compound & symmetry & measured & theory & result \\
\hline
Fe$_{3}$Y & R-3m, no. 166 & ordered moment = 1.77 μB (polycrystal, for Fe, 2 K, mean over Fe sites) & PBE+D3 & Y spin moment 0.26 Bohr magnetons; Fe spin moment 2.10 Bohr magnetons \\
BFe$_{14}$Y$_{2}$ & P4$_{2}$/mnm, no. 136 & ordered moment = 2.15 μB (for Fe, 4e site, neutron diffraction) & r²SCAN+rVV10 & Y spin moment 0.38 Bohr magnetons; Fe spin moment 2.95 Bohr magnetons; B spin moment 0.24 Bohr magnetons \\